## CaPt5 in P6/mmm
PBEsol results
remark: not checked against measurements
electron-phonon coupling constant λ: 0.347
transport electron-phonon coupling constant λ_tr (along a): 0.389
transport electron-phonon coupling constant λ_tr (along c): 0.363
logarithmic average phonon energy ω_log: 10.1 meV

## beta-WB in Cmcm, No. 63
r2SCAN with spin–orbit coupling results
remark: not checked against measurements
electron-phonon coupling constant λ: 0.701
transport electron-phonon coupling constant λ_tr (along a): 0.745
transport electron-phonon coupling constant λ_tr (along b): 0.680
transport electron-phonon coupling constant λ_tr (along c): 0.788
logarithmic average phonon energy ω_log: 23.4 meV

## Ti2SnC MAX phase
r2SCAN results
remark: not checked against measurements
electron-phonon coupling constant λ: 0.266
transport electron-phonon coupling constant λ_tr (along a): 0.300
transport electron-phonon coupling constant λ_tr (along c): 0.299
logarithmic average phonon energy ω_log: 28.7 meV

## CrB-type HfAl in Cmcm, No. 63
RPBE results
remark: not checked against measurements
electron-phonon coupling constant λ: 0.455
transport electron-phonon coupling constant λ_tr (along a): 0.591
transport electron-phonon coupling constant λ_tr (along b): 0.484
transport electron-phonon coupling constant λ_tr (along c): 0.477
logarithmic average phonon energy ω_log: 12.4 meV

## theta-CuGa2
RPBE results
remark: not checked against measurements
electron-phonon coupling constant λ: 0.468
transport electron-phonon coupling constant λ_tr (along a): 0.489
transport electron-phonon coupling constant λ_tr (along c): 0.422
logarithmic average phonon energy ω_log: 11.8 meV

## Heusler LiAg2In
r2SCAN with spin–orbit coupling results
remark: not checked against measurements
electron-phonon coupling constant λ: 0.447
transport electron-phonon coupling constant λ_tr: 0.450
logarithmic average phonon energy ω_log: 7.29 meV

## breithauptite (NiSb) in P63/mmc
r2SCAN with spin–orbit coupling results
remark: not checked against measurements
electron-phonon coupling constant λ: 0.283
transport electron-phonon coupling constant λ_tr (along a): 0.305
transport electron-phonon coupling constant λ_tr (along c): 0.345
logarithmic average phonon energy ω_log: 14.5 meV

## NiAs-type RhTe
r2SCAN with spin–orbit coupling results
remark: not checked against measurements
electron-phonon coupling constant λ: 0.718
transport electron-phonon coupling constant λ_tr (along a): 0.673
transport electron-phonon coupling constant λ_tr (along c): 0.848
logarithmic average phonon energy ω_log: 11.4 meV

## C49 HfSi2 in Cmcm, No. 63
r2SCAN results
remark: not checked against measurements
electron-phonon coupling constant λ: 0.253
transport electron-phonon coupling constant λ_tr (along a): 0.252
transport electron-phonon coupling constant λ_tr (along b): 0.253
transport electron-phonon coupling constant λ_tr (along c): 0.246
logarithmic average phonon energy ω_log: 23.9 meV

## D022-TiGa3
PBEsol results
remark: not checked against measurements
electron-phonon coupling constant λ: 0.211
transport electron-phonon coupling constant λ_tr (along a): 0.235
transport electron-phonon coupling constant λ_tr (along c): 0.209
logarithmic average phonon energy ω_log: 19.1 meV

## orthorhombic Ti3B4 in Immm, No. 71
RPBE results
remark: not checked against measurements
electron-phonon coupling constant λ: 0.216
transport electron-phonon coupling constant λ_tr (along a): 0.250
transport electron-phonon coupling constant λ_tr (along b): 0.237
transport electron-phonon coupling constant λ_tr (along c): 0.222
logarithmic average phonon energy ω_log: 43.6 meV

## trigonal Ta2N in P-3m1, No. 164
r2SCAN with spin–orbit coupling results
remark: not checked against measurements
electron-phonon coupling constant λ: 0.598
transport electron-phonon coupling constant λ_tr (along a): 0.681
transport electron-phonon coupling constant λ_tr (along c): 0.631
logarithmic average phonon energy ω_log: 19.4 meV

## tetragonal LuNi2Si2 in I4/mmm, No. 139
r2SCAN with spin–orbit coupling results
remark: not checked against measurements
electron-phonon coupling constant λ: 0.411
transport electron-phonon coupling constant λ_tr (along a): 0.460
transport electron-phonon coupling constant λ_tr (along c): 0.459
logarithmic average phonon energy ω_log: 20.1 meV

## orthorhombic ScGe2 in Cmcm, No. 63
PBEsol results
remark: not checked against measurements
electron-phonon coupling constant λ: 0.427
transport electron-phonon coupling constant λ_tr (along a): 0.459
transport electron-phonon coupling constant λ_tr (along b): 0.440
transport electron-phonon coupling constant λ_tr (along c): 0.439
logarithmic average phonon energy ω_log: 17.3 meV

## CsCl-type LiAg
r2SCAN results
remark: not checked against measurements
electron-phonon coupling constant λ: 0.407
transport electron-phonon coupling constant λ_tr: 0.412
logarithmic average phonon energy ω_log: 8.42 meV

## B27 TiSi
PBEsol results
remark: not checked against measurements
electron-phonon coupling constant λ: 0.114
transport electron-phonon coupling constant λ_tr (along a): 0.113
transport electron-phonon coupling constant λ_tr (along b): 0.117
transport electron-phonon coupling constant λ_tr (along c): 0.112
logarithmic average phonon energy ω_log: 30.0 meV

## full-Heusler LiRhGa2
RPBE results
remark: not checked against measurements
electron-phonon coupling constant λ: 0.914
transport electron-phonon coupling constant λ_tr: 0.936
logarithmic average phonon energy ω_log: 9.57 meV
expt.: electron–phonon coupling constant = 0.52 (polycrystal, by McMillan's formula, inverted McMillan formula from Tc and the Debye temperature)

## CrB-type NiB
PBEsol results
remark: not checked against measurements
electron-phonon coupling constant λ: 0.223
transport electron-phonon coupling constant λ_tr (along a): 0.239
transport electron-phonon coupling constant λ_tr (along b): 0.268
transport electron-phonon coupling constant λ_tr (along c): 0.282
logarithmic average phonon energy ω_log: 31.8 meV

## tetragonal Ta2Be in I4/mcm, No. 140
RPBE results
remark: not checked against measurements
electron-phonon coupling constant λ: 0.494
transport electron-phonon coupling constant λ_tr (along a): 0.523
transport electron-phonon coupling constant λ_tr (along c): 0.492
logarithmic average phonon energy ω_log: 15.0 meV

## hexagonal V2GaC in P6_3/mmc, No. 194
PBEsol results
remark: not checked against measurements
electron-phonon coupling constant λ: 0.271
transport electron-phonon coupling constant λ_tr (along a): 0.305
transport electron-phonon coupling constant λ_tr (along c): 0.285
logarithmic average phonon energy ω_log: 31.6 meV

## orthorhombic W2CoB2 in Immm, No. 71
PBEsol results
remark: not checked against measurements
electron-phonon coupling constant λ: 0.311
transport electron-phonon coupling constant λ_tr (along a): 0.342
transport electron-phonon coupling constant λ_tr (along b): 0.362
transport electron-phonon coupling constant λ_tr (along c): 0.353
logarithmic average phonon energy ω_log: 29.0 meV

## cubic Li2PdGa in F-43m, No. 216
r2SCAN results
remark: not checked against measurements
electron-phonon coupling constant λ: 0.436
transport electron-phonon coupling constant λ_tr: 0.453
logarithmic average phonon energy ω_log: 14.3 meV

## face-centered tetragonal In
PBEsol results
remark: not checked against measurements
electron-phonon coupling constant λ: 0.828
transport electron-phonon coupling constant λ_tr (along a): 0.661
transport electron-phonon coupling constant λ_tr (along c): 0.699
logarithmic average phonon energy ω_log: 5.86 meV
expt.: electron–phonon coupling constant = 0.85 (point-contact (transport-like) lambda, free-electron model, point-contact spectroscopy)

## MgCuSn in F-43m
r2SCAN with spin–orbit coupling results
remark: not checked against measurements
electron-phonon coupling constant λ: 0.278
transport electron-phonon coupling constant λ_tr: 0.261
logarithmic average phonon energy ω_log: 15.6 meV